Simulation summary

formula, space group, system, theory, average volume per atom [Å^3/atom], experimental value
Ge3Sn, No. 156, -, MACE-MPA-0 (machine-learned potential), 26, -
In3GaSe4, No. 65, -1.5% uniaxial strain along [001], MACE-MPA-0 (machine-learned potential), 25, -
Ga4Al2N3As3, P3m1, -, PBEsol, 16, -
2H-silicon carbide, No. 186, -0.75% biaxial strain in the (0001) plane, LAK, 10, unstrained SiC (P63mc): volume = 10.34 Å³/atom (diffraction)
GaHF, No. 216, at 12 GPa, r²SCAN, 10, -
K2NaAlF6, Fm-3m, -, LDA, 12, volume = 13.36 Å³/atom (diffraction)
TiWC, P3m1, +2% biaxial strain in the (10-10) plane, r²SCAN, 13, -
Ti3Co3Ge2Si, P-6, at 12 GPa, PBEsol, 12, -